Calculated properties

Q: What does evGW0 from r2SCAN give for B4C (space group No. 8)?
A: The minimum direct band gap (evGW0) is 4.47 eV.
In the lab, B4C (rhombohedral, R-3m) shows a band gap of 2.1 eV (298 K, listed as direct).

Task: estimate the evGW0 from r2SCAN result for Sn2O3 (space group No. 148).
Answer: minimum direct band gap (evGW0) 4.43 eV

Task: estimate the evGW0 from r2SCAN result for Rb2S5 (space group P212121).
Answer: minimum direct band gap (evGW0) 3.88 eV

Q: What does evGW0 from r2SCAN give for CdAg2SiTeS3 (space group No. 8)?
A: The minimum direct band gap (evGW0) is 2.00 eV.

Task: estimate the evGW0 from r2SCAN result for MgZn2Se3 (space group Cc).
Answer: minimum direct band gap (evGW0) 3.50 eV

Q: What does evGW0 from r2SCAN give for ScPS4 (space group No. 2)?
A: The minimum direct band gap (evGW0) is 3.77 eV.

Q: What does evGW0 from r2SCAN give for As4Se3 (space group No. 62)?
A: The minimum direct band gap (evGW0) is 2.60 eV.

Task: estimate the evGW0 from r2SCAN result for olivine-type MgCaGeO4.
Answer: minimum direct band gap (evGW0) 7.16 eV

Task: estimate the evGW0 from r2SCAN result for olivine-type Mg2GeSe4.
Answer: minimum direct band gap (evGW0) 3.34 eV
As measured, it has a band gap of 2.02 eV (orthorhombic, single crystal).

Task: estimate the evGW0 from r2SCAN result for B20 RuGe (space group P213).
Answer: minimum direct band gap (evGW0) 0.44 eV
Experimentally, RuGe (P213) has a band gap of 0.15 eV (B20 cubic, ceramic, electrical resistivity).

Task: estimate the evGW0 from r2SCAN result for IrBaNaH6 (space group No. 216).
Answer: minimum direct band gap (evGW0) 5.53 eV

Q: What does evGW0 from r2SCAN give for SnTi5Zn4O16 (space group No. 8)?
A: The minimum direct band gap (evGW0) is 5.10 eV.